First-principles data

formula & space group & case & method & result & measured \\
\hline
monoclinic strontium metaborate & P2$_1$/c & - & HSE06 & cell volume per atom 10 Å^3/atom & SrB2O4 (Pbcn): volume = 12.26 Å³/atom (293 K, diffraction) \\
Ru3OsP4 & Pm & - & r2SCAN & maximum local magnetic moment 0.26 μ_B; J$_s$ 0.02 T; magnitude of the spin polarisation P at the Fermi energy 34 %; FM stabilisation energy against the most favourable competing order -8 meV per magnetic atom & - \\
monoclinic ZnSc$_4$In$_2$SnS$_{12}$ & P2$_1$ & - & HSE06 & calculated E$_g$ 2.9 eV & - \\
V2O5 & Pnma & - & r2SCAN & volumetric mass density 3.37 g/cm^3; cohesive energy (E$_{coh}$) 5.79 eV/atom & V2O5 (Pmmn): density = 3.335 g/cm³, cohesive energy = 5.56 eV per atom \\
SrCaEr6Ir14Si14 & Pmm2 & - & r2SCAN & cell volume per atom 17 Å^3/atom & - \\
Nb2BN & Cmcm & - & r2SCAN & cell volume per atom 11 Å^3/atom & - \\
ReNiSiP & Pmn21 & - & r2SCAN & net magnetic moment μ 0.0 Bohr magnetons per atom & - \\
orthorhombic dibarium ferrite & Imma & - & r2SCAN+U & compression modulus 113 GPa & - \\
orthorhombic Ru$_3$PdAl$_4$ & Pmmm & - & r2SCAN & E$_{form}$ -0.8 eV/atom & - \\
orthorhombic Y$_2$ThGeSi$_4$ & Amm2 & - & HSE06 & calculated E$_g$ 0.0 eV & - \\
tetragonal MgMo$_2$Si$_2$ & P4/mbm & (210) surface & r2SCAN & work function 4.2 eV & - \\
tetragonal Ca$_3$MgTeSe$_3$ & P4/mmm & start: r²SCAN & G0W0 from r2SCAN & lowest direct E$_g$^QP (G0W0 from r2SCAN) 3.76 eV; lowest direct bandgap relative to the fundamental bandgap (one-shot GW from r2SCAN) 0.54 eV & - \\
cubic NaCu$_3$S$_2$ & Fd$\bar{3}$m & - & r2SCAN+rVV10 & E$_{form}$ -0.5 eV/atom & - \\
orthorhombic ThTaN$_3$ & Cmcm & - & r2SCAN & cell volume per atom 13 Å^3/atom & - \\
hexagonal molybdic anhydride & P6$_3$/m & H interstitial & the study of a defect in HSE06 (with r2SCAN's lattice and size correction) & depth of the hydrogen interstitial donor level below the conduction band edge, from HSE06 1.46 eV; HSE06 defect acceptor level above the VBM 4.48 eV; distance of the deepest charge transition level from the closer band edge, calculated with HSE06 1.46 eV; formation energy of interstitial H⁺ at the valence band maximum (HSE06, relative to H$_2$ gas) -2.67 eV & - \\
monoclinic K$_2$Sn$_2$O$_3$ & C2/m & - & HSE06 & calculated direct band gap 1.99 eV; calculated electronic band gap E$_g$ with SOC included 1.79 eV & - \\